Computed values

PET-OMat-S (machine-learned potential) gives hexagonal MoFeGe (molybdenum iron germanide) in P6̄2m, #189 (remark: not the ground state) a V/N of 14 Å3/atom.
RPBE predicts that rhombohedral InGaTe₂ (indium gallium telluride) in R3̄m, #166 has a near-Fermi-level density of states (DOS, window half-width ≈ 0.2 eV) of 0.422 states/eV per atom and an average Fermi velocity of 9.184 10⁵ m/s.
DFT-PBEsol gives monoclinic HfO₂ in P2₁/c, #14 (remark: doubtful) an orientationally averaged effective hole mass (harmonic average) of 2.551 mₑ.
DFT-PBE predicts that hP12-WB₂ in P6₃/mmc, #194 (-1.6% biaxial strain in the (10-10) plane) has a near-Fermi-level density of states (DOS, window half-width ≈ 0.4 eV) of 0.266 states/eV per atom, a strain energy Es of 11.76 meV/atom and a direction-averaged in-plane stress σip (positive for tension) of -12.78 GPa.
DFT (LDA) gives orthorhombic NaNiO₂ (sodium nickel oxide) in Cmcm, #63 (spins alternating (110) planes) (remark: doubtful: the average over energy may be far from the value at the Fermi level itself, and can even change the other way) a near-Fermi-level density of states (DOS, window half-width ≈ 0.4 eV) of 0.409 states/eV per atom.
GFN1-xTB (tight binding) gives β-Ga₂O₃ (+2% biaxial strain in the (100) plane) a strain energy Es of 3.207 meV/atom and a direction-averaged in-plane stress σip (positive for tension) of 2.127 GPa.
DFT-PBE predicts that AgInFe4O8 in F-43m (remark: not the ground state; doubtful) has a net spin moment of 1.3 Bohr magnetons per atom.
PBE+D3(BJ) predicts that CdLu₂S₄ thiospinel has a conduction-band effective mass of 0.22 mₑ.
DFT-PBEsol gives O3-ScNaO₂ in R3̄m, #166 a calculated smallest direct gap of 4.676 eV.
DFT (r2SCAN) predicts that wurtzite GaN in P63mc has a V/N of 11 Å3/atom. As measured, GaN (P63mc) has a volume of 11.52 Å³/atom (diffraction).
DFT-PBEsol gives cubic ZrNi₄Pd intermetallic in F4̄3m, #216 a ρ of 9.556 g/cm3, an avg. NN distance rNN of 2.497 angstrom, a lattice constant a of 6.698 angstrom and a Pd-site bond length averaged over the 16 nearest neighbours of 2.807 angstrom.
DFT (LDA) gives an atomically thin sheet of GeBiSbS₄ (+1.6% biaxial strain in its plane) (remark: doubtful) a vacuum work function of 6.2 eV.
r²SCAN+SOC predicts that Hg2ZnTe3 in C2 has an orientationally averaged effective hole mass (harmonic average) of 0.510 mₑ, a Voigt–Reuss–Hill shear modulus of 13.15 GPa, an E_Hill of 32.59 GPa, a ν_VRH of 0.239 and an aggregate compressional wave velocity VP of 2.241 km s⁻¹.
PET-OMat-S (machine-learned potential) predicts that NaCl-type NdS (+2% biaxial strain in the (001) plane, other dimensions held) has a strain energy Es of 12.55 meV/atom and a direction-averaged in-plane stress σip (positive for tension) of 3.976 GPa.
WC gives cubic HfN (hafnium nitride) in Fm3̄m, #225 (on the lattice of InN) a calculated E_gap of 0.0 eV. In experiments on unstrained HfN (Fm-3m), the band gap is 0 eV (a metal, no gap).
CHGNet 0.3.0 (machine-learned potential) gives orthorhombic MoTi₃CN in Imm2, #44 (+1.5% uniaxial strain along [010]) a V/N of 13 Å3/atom.
PBE+D3(BJ) gives rhombohedral In₂Ga₃Sb₅ (indium gallium antimonide) in R3m, #160 (remark: doubtful) a near-Fermi-level density of states (DOS, window half-width ≈ 0.2 eV) of 0.026 states/eV per atom.
DFT-PBEsol gives rhombohedral GeSi₉ in R3m, #160 a lowest optical-branch frequency at the BZ center (negative for an imaginary mode) of 67.22 cm⁻¹.
TPSS predicts that orthorhombic ZrHf₂TiS₈ (zirconium hafnium titanium sulfide) in C222, #21 has a calculated E_gap of 0.2 eV.
DFT-PBE gives Ga4NPAs2 in R3m a V/N of 20 Å3/atom.
rSCAN gives tetragonal Ca₂SnTiO₆ (calcium tin titanium oxide) in P4/mmm, #123 (remark: doubtful: it includes the strain energy of another functional's geometry) a heat of formation of -2.9 eV atom⁻¹.
DFT-PBEsol gives BaSrHfSnO6 in F-43m (+1.5% uniaxial strain along [110]) a calculated E_gap of 3.9 eV.
DFT-PBE gives hexagonal PtPdSi (platinum palladium silicide) in P6̄2m, #189 (-1% biaxial strain in the (0001) plane) a near-Fermi-level density of states (DOS, window half-width ≈ 0.2 eV) of 0.194 states/eV per atom, a strain energy Es of 1.951 meV/atom and a direction-averaged in-plane stress σip (positive for tension) of -2.256 GPa.
PBE+D3 gives trigonal Ga₃InTeSe₃ in P3m1, #156 (+1.2% shear strain between [1-100] and [11-20]) (remark: doubtful: the gap is so narrow that the bands may be inverted) a conduction-band effective mass of 0.06 mₑ.